First-principles data

NbSn2 (space group Fddd, #70) by DFT-r2SCAN => cell volume per atom 22.5 Å3/atom; vs measured: volume 22.12 Å³/atom (diffraction)
KMg4P3 (space group Cmcm, #63) by DFT-r2SCAN => enthalpy of formation -0.83 eV/atom
MnGa3 (space group P42/mnm, #136), double counting: fixed, kelvin: 600 by r2SCAN+DMFT at 600 K with a fixed double counting, paramagnetic => DMFT-calculated electronic gap of the paramagnet 0.0 eV
In3SeS2 (space group Cmcm, #63) by DFT-HSE06 => computed band-gap energy 1.54 eV
Cu2PtGa (space group P4/mmm, #123), (1 1 1) facet by r2SCAN+rVV10 => surface formation energy 1.53 J m⁻²
PbIn16Se7S16 (space group C2, #5) by HSEsol => net spin moment 0.00 μ_B/atom
PtSO4 (space group Pccm, #49) by DFT-r2SCAN => cell volume per atom 13.5 Å3/atom
Sr5NiCu4 (space group Cmcm) by DFT-r2SCAN => cell volume per atom 27.8 Å3/atom
Ag2CrO2 (space group P-3m1, #164) by DFT-r2SCAN => bulk modulus K 141 GPa
Ti2IrO6 (space group P42/mnm, #136), neutral O monovacancy (V_O), under oxygen-rich conditions by DFT-r2SCAN => E_f 3.09 eV
CaMg4Se5 (space group I4/m, #87) by r2SCAN+rVV10 => computed band-gap energy 2.73 eV
Pt2GaSi3 (space group R3m, #160) by DFT-r2SCAN => theoretical density 9.29 g/cc, E_hull (compound itself excluded from the hull) 1 meV/atom, cohesive energy of the solid 5.22 eV/atom, D(EF) 0.17 per eV per atom
Cs2Sb2As4Te (space group P-1) by r2SCAN+rVV10 => net spin moment 0.00 μ_B/atom
Cu6Ga2Al (space group P-62m, #189), (30-32) facet by DFT-PBEsol => electron work function 4.51 eV
Sn3Sb2Te3 (space group R3m, #160) by r2SCAN+rVV10 => net spin moment 0.00 μ_B/atom
Rb2CuVTe2Se2 (space group C2/c) by r2SCAN+rVV10 => net spin moment 0.00 μ_B/atom